Calculated properties

- monoclinic Al$_{3}$Ga$_{4}$N$_{7}$ [Cm, No. 8]: HSE06 calculated widest DOS gap near the Fermi level E$_{F}$ 3.992 eV, calculated gap between the highest occupied and lowest unoccupied levels 3.992 eV
- SrAuAs [P63/mmc], Ge substituting for As, 1 in 8: MS-PBEl (remark: doubtful: the moment doesn't fit the electron count, so bands are partly filled on this k-mesh) net spin magnetic moment per cell 0.553 μ_B, maximum spin magnetic moment on a single atom 0.046 μ_B
- (10$\bar{1}$0)-oriented rhombohedral GaZnAu$_{4}$Sc$_{2}$ surface [R$\bar{3}$m, No. 166], d$_{slab}$ = 4.0 Å: r2SCAN electron work function 3.97 eV
- cubic aluminum arsenide, point defect Ni$_\text{Al}$, 1 out of 16: MACE-MPA-0 (machine-learned potential) substitution energy E$_{sub}$ 1.57 eV
- CoCuAl2 [Fm-3m], neutral Al-on-Cu antisite, 32-atom cell: r2SCAN mean radial displacement of the defect's first coordination shell (positive outward) 0.071 Å, maximum host-atom displacement 0.071 Å
- rhombohedral In$_{2}$MgGeO$_{6}$ [R3, No. 146], neutral point defect Mg$_\text{In}$ (site 1 of 2), 40-atom cell, μ$_{i}$ = μ$_{i}$(pure element): SevenNet-0 (machine-learned potential) defect formation energy -1.44 eV
- tetragonal Al$_{2}$Co$_{3}$W [P4/mmm, No. 123]: optPBE-vdW density of states within about 0.2 eV of the Fermi energy 0.460 states/eV per atom
- Ni$_{2}$Mn, film with its surfaces parallel to the (001) planes, roughly 11 Å in thickness, corresponding to a {100} face of the cubic parent: r2SCAN density of states within about 0.2 eV of the Fermi energy 0.658 states/eV per atom, spin polarization near the Fermi level -59.13 %, maximum spin magnetic moment on a single atom 4.007 μ_B
- monoclinic NaAsS$_{2}$ [C2/c, No. 15]: HSE06 cell parameter a 7.887 Å, b-axis lattice constant 8.418 Å, c lattice constant 6.481 Å, volumetric mass density 2.950 g/cm3, nearest-neighbor distance averaged over all atoms 2.403 Å, cell angle beta (conventional cell) 122.0 ° [experimental value: NaAsS2 (monoclinic, P21/c): density = 2.86 g/cm³ (directly measured density)]
- Hf3Ta4NbC8 [P2/m], Bi substituting for Ta (site 1 of 3), 1 in 8: MS1 (remark: doubtful: it includes the strain energy of another functional's geometry) substitution energy E$_{sub}$ 7.62 eV
- trigonal Ti$_{2}$NbSi$_{2}$C$_{5}$ [P3m1, No. 156], point defect Ge$_\text{Si}$ (site 1 of 2), 1 out of 8: PBEsol substitution energy E$_{sub}$ 1.18 eV
- TaVCr4Mo2 [P-4m2]: optPBE-vdW density of states within about 0.4 eV of the Fermi energy 0.655 states/eV per atom
- monoclinic Co$_{2}$Fe$_{8}$Si [C2/m, No. 12]: r2SCAN density of states within about 0.4 eV of the Fermi energy 0.518 states/eV per atom, spin polarization near the Fermi level -35.27 %, maximum spin magnetic moment on a single atom 2.693 μ_B
- monoclinic Co$_{8}$RhIr$_{5}$ [C2, No. 5]: MACE-MPA-0 (machine-learned potential) arithmetic mean of the Voigt and Reuss shear moduli 130.1 GPa, isotropic Young's modulus in the Voigt–Reuss–Hill (VRH) scheme 334.6 GPa, maximum phonon frequency at Γ (simulation cell) 222.4 cm-1, mixing enthalpy with respect to Imm2 Ir$_{3}$Co$_{4}$ and Imm2 Rh$_{3}$Co$_{4}$ -1.195 meV atom⁻¹, polycrystalline Poisson's ratio ν (Hill average) 0.286, polycrystalline longitudinal sound velocity 5.499 km s⁻¹
- monoclinic ZrHf$_{3}$Se$_{6}$Te$_{2}$ [Cm, No. 8], 2D form, 1L: HSE06+D3 calculated direct band gap 0.681 eV
- orthorhombic NiPt$_{3}$Ti$_{4}$Ge$_{4}$ [Amm2, No. 38], neutral point defect V$_\text{Ge}$ (next to 1 Ni, 3 Pt and 6 Ti), 24-atom cell, μ$_{i}$ = μ$_{i}$(pure element): r2SCAN+rVV10 defect formation energy 4.34 eV
- rhombohedral Zn$_{3}$Cd$_{2}$Se$_{5}$ [R3m, No. 160]: HSE06 cell parameter a 4.147 Å, c lattice constant 51.20 Å, volumetric mass density 5.330 g/cm3, nearest-neighbor distance averaged over all atoms 2.503 Å, minimum interatomic distance 2.460 Å
- monoclinic CdSe (cadmium selenide) [C2, No. 5]: PBEsol density of states within about 0.4 eV of the Fermi energy 0.045 states/eV per atom
- BaRh2GaAs [I4mm], (100) surface, 8.4 Å film: LDA (remark: doubtful: it includes the strain energy of another functional's geometry) surface energy 1.32 J m⁻²
- monoclinic Zn$_{2}$PN$_{3}$ [Cm, No. 8]: r2SCAN calculated widest DOS gap near the Fermi level E$_{F}$ 3.171 eV, calculated gap between the highest occupied and lowest unoccupied levels 3.171 eV [experimental value: Zn2PN3 (Cmc21): optical gap = 3.7 eV (at an unstated temperature, by diffuse reflectance spectroscopy, on a powder)]
- InGaP2 [P3m1], neutral P vacancy (next to 3 Ga and 1 In), 36-atom cell, from the pure elements: r2SCAN (remark: doubtful) defect formation energy 3.25 eV
- (1 1 0)-oriented orthorhombic Al$_{3}$Ni$_{3}$Co surface [Imm2, No. 44], d$_{slab}$ = 10.5 Å: r2SCAN net spin moment 0.25 μ_B/atom
- triclinic Sn$_{2}$Au$_{3}$Sr [P$\bar{1}$, No. 2], neutral point defect V$_\text{Au}$ (12-fold site), supercell of 24 atoms: TASK density of states within about 0.4 eV of the Fermi energy 0.304 states/eV per atom
- triclinic PtSi$_{4}$P$_{4}$ [P1, No. 1]: PBEsol arithmetic mean of the Voigt and Reuss shear moduli 53.11 GPa, isotropic Young's modulus in the Voigt–Reuss–Hill (VRH) scheme 135.3 GPa, polycrystalline Poisson's ratio ν (Hill average) 0.274
- LiCdPSe4 [I-4]: MGGAC conduction-band effective mass 1.11 m_e
- (0 0 1)-oriented tetragonal ULiN$_{2}$ surface [I4$_{1}$/amd, No. 141], d$_{slab}$ = 13.8 Å: PBEsol+D3(BJ) density of states within about 0.2 eV of the Fermi energy 0.946 states/eV per atom, spin polarization near the Fermi level 96.66 %, maximum spin magnetic moment on a single atom 0.942 μ_B
- orthorhombic VCuMgO$_{4}$ [Cmcm, No. 63], point defect Cl$_\text{O}$ (4-fold site), 1 out of 16: WC (remark: doubtful: it includes the strain energy of another functional's geometry) substitution energy E$_{sub}$ 2.90 eV
- Cu2SO5 [C2/m]: CAM-B3LYP (remark: doubtful) calculated widest DOS gap near the Fermi level E$_{F}$ 6.306 eV
- monoclinic Bi$_{4}$AuAgK$_{4}$Cs$_{6}$ [C2/m, No. 12]: r2SCAN calculated electronic band gap 0.91 eV
- GeSi4 [I41/amd], (001) surface, 20.5 Å film, hydrogen-capped: PBEsol E$_{vac}$ − E$_{CBM}$ 4.11 eV
- trigonal Pt$_{5}$S$_{4}$Se$_{5}$Te [P3m1, No. 156], neutral point defect V$_\text{Pt}$ (site 4 of 5), supercell of 45 atoms: rVV10 density of states within about 0.4 eV of the Fermi energy 0.370 states/eV per atom
- hexagonal Ni$_{3}$Mo [P6$_{3}$/mmc, No. 194], neutral point defect Mo$_\text{Ni}$, 24-atom host supercell, Ni-rich regime: PBEsol defect formation energy 0.57 eV